Calculated properties

Pt₃Pd₂ [R3̄m, No. 166]; EAM (force field); mean atomic volume 15 Å^3/atom
HfZrNb₂O₈ [P422, No. 89]; DFT (PBE); lattice constant a 5.134 Å; c-axis length 5.084 Å; mass per unit volume 7.230 g/cm^3; mean NN distance 2.015 Å; average bond length from Nb to its 4 closest atoms 1.977 Å
thortveitite-type magnesium pyroarsenate; MACE-MPA-0+D3(BJ) (machine-learned potential); mean atomic volume 12 Å^3/atom; vs measured: volume = 11.77 Å³/atom (diffraction)
TaNb3 [Fm-3m], (110) surface, 11.7 Å film; DFT (PBE); mean NN distance 2.798 Å; slab thickness d between the centres of the outermost atoms 9.185 Å; min. internuclear distance 2.772 Å
tetragonal Ba122, (101) surface, 11.4 Å film; PW91 (remark: doubtful); near-Fermi-level density of states (DOS, window half-width ≈ 0.2 eV) 1.206 states/eV per atom
Sn₂S₃Te [Imm2, No. 44], (110) surface, 5.4 Å film; DFT (PBEsol); electron affinity (EA) 4.7 eV
B2 AlRu; rSCAN; near-Fermi-level density of states (DOS, window half-width ≈ 0.4 eV) 0.713 states/eV per atom
YPdAl [P31m, No. 157], neutral Pd vacancy (next to 3 Al and 6 Y), 27-atom cell; DFT (PBE); near-Fermi-level density of states (DOS, window half-width ≈ 0.4 eV) 0.691 states/eV per atom